Calculated properties

compound & symmetry & case & theory & remark & result & measured \\
\hline
(11$\bar{2}$0) AlN$_2$Sc surface & No. 156 & 8.3 Å film & mBEEF & doubtful: it includes the strain energy of another functional's geometry & E$_{surf}$ 1.5 J/m² & - \\
(010) CaMgP$_2$Sr surface & No. 36 & 8.2 Å film & DFT-PBEsol & - & calculated energy gap 1.0 eV & - \\
(010) CdS$_4$Zn$_3$ surface & No. 8 & 9.6 Å film & DFT-HSE06 & - & calculated minimum direct energy gap 3.344 eV & Cd0.25Zn0.75S (alloy, P63mc): band gap 3.2 eV (film, optical absorption) \\
Ni$_4$SiSn$_7$Sr$_4$ & No. 8 & - & DFT-r2SCAN & - & bulk modulus 66 GPa & - \\